First-principles data

Within r²SCAN, defect stannite ZnGa2Se4 in I-42m (at 600 K) is found to have a κph of 4.4 W/mK, an isotopically pure κph of 4.5 W/mK, a lattice thermal conductivity of a polycrystal with 100 nm grains of 2.9 W/mK, a lattice thermal diffusivity of 2.6 mm²/s, an isochoric volumetric heat capacity of 1.70 MJ/(m³ K) and a heat-capacity-weighted anharmonic linewidth-to-frequency ratio in percent of 1.8.
NiIn₂S₄ in Imma, orthorhombic (at 600 K) was studied in r²SCAN, where its κph equals 3.4 W/mK, its isotopically pure κph equals 3.4 W/mK, its lattice thermal conductivity of a polycrystal with 100 nm grains equals 2.0 W/mK, its lattice thermal diffusivity equals 1.8 mm²/s, its isochoric volumetric heat capacity equals 1.93 MJ/(m³ K) and its heat-capacity-weighted anharmonic linewidth-to-frequency ratio in percent equals 3.9.
Within r²SCAN+rVV10, WMoS4 in P-3m1 (at 600 K) is found to have a lattice thermal conductivity along the a axis of 72 W/mK, a lattice thermal conductivity along the b axis of 72 W/mK and a lattice thermal conductivity along the c axis of 0.65 W/mK.
Within r²SCAN+U, Sr2CrVO6 in Fm-3m (at 600 K) is found to have a κph of 4.5 W/mK, an isotopically pure κph of 4.5 W/mK, a lattice thermal conductivity of a polycrystal with 100 nm grains of 3.8 W/mK, a lattice thermal diffusivity of 1.3 mm²/s, an isochoric volumetric heat capacity of 3.42 MJ/(m³ K) and a heat-capacity-weighted anharmonic linewidth-to-frequency ratio in percent of 5.3.
AgMg₂InTe₄ in I4̄2m, tetragonal (at 300 K) was studied in r²SCAN+rVV10, where its lattice thermal conductivity along the a axis equals 2.6 W/mK, its lattice thermal conductivity along the b axis equals 2.6 W/mK and its lattice thermal conductivity along the c axis equals 2.4 W/mK.
Within r²SCAN+U, Li₇UO₆ in R3, rhombohedral (at 300 K) is found to have a κph of 4.0 W/mK, an isotopically pure κph of 4.0 W/mK, a lattice thermal conductivity of a polycrystal with 100 nm grains of 2.9 W/mK, a lattice thermal diffusivity of 1.3 mm²/s, an isochoric volumetric heat capacity of 3.04 MJ/(m³ K) and a heat-capacity-weighted anharmonic linewidth-to-frequency ratio in percent of 4.7.
Experiment gives PrPO4 (P21/c) a thermal conductivity of 3.4 W/(m K) (polycrystal, 323 K). Within r²SCAN, monoclinic PrPO₄ (at 300 K) is found to have a κph of 3.8 W/mK, an isotopically pure κph of 3.8 W/mK, a lattice thermal conductivity of a polycrystal with 100 nm grains of 2.8 W/mK, a lattice thermal diffusivity of 1.7 mm²/s, an isochoric volumetric heat capacity of 2.23 MJ/(m³ K) and a heat-capacity-weighted anharmonic linewidth-to-frequency ratio in percent of 1.7.
Within r²SCAN, CdO in P6₃mc, hexagonal (at 300 K) is found to have a κph of 10 W/mK, an isotopically pure κph of 10 W/mK, a lattice thermal conductivity of a polycrystal with 100 nm grains of 7.3 W/mK, a lattice thermal diffusivity of 4.6 mm²/s, an isochoric volumetric heat capacity of 2.17 MJ/(m³ K) and a heat-capacity-weighted anharmonic linewidth-to-frequency ratio in percent of 1.2.
Within r²SCAN+U, AgCoIrF6 in P-31c (at 300 K) is found to have a lattice thermal conductivity along the a axis of 2.0 W/mK, a lattice thermal conductivity along the b axis of 2.0 W/mK and a lattice thermal conductivity along the c axis of 0.93 W/mK.
Sr₄CoTaO₈ in Cmmm, orthorhombic (at 600 K) was studied in r²SCAN+U, where its lattice thermal conductivity along the a axis equals 3.6 W/mK, its lattice thermal conductivity along the b axis equals 2.8 W/mK and its lattice thermal conductivity along the c axis equals 3.5 W/mK.
Within r²SCAN, Sr₂Cu(BO₃)₂ in C2/m, monoclinic (at 300 K) is found to have a κph of 3.4 W/mK, an isotopically pure κph of 3.5 W/mK, a lattice thermal conductivity of a polycrystal with 100 nm grains of 2.8 W/mK, a lattice thermal diffusivity of 1.4 mm²/s, an isochoric volumetric heat capacity of 2.39 MJ/(m³ K) and a heat-capacity-weighted anharmonic linewidth-to-frequency ratio in percent of 3.0.
Within r²SCAN+U, Bi₂CoMnO₆ in C2/c, monoclinic (at 300 K) is found to have a κph of 2.4 W/mK, an isotopically pure κph of 2.4 W/mK, a lattice thermal conductivity of a polycrystal with 100 nm grains of 1.9 W/mK, a lattice thermal diffusivity of 0.86 mm²/s, an isochoric volumetric heat capacity of 2.82 MJ/(m³ K) and a heat-capacity-weighted anharmonic linewidth-to-frequency ratio in percent of 3.6.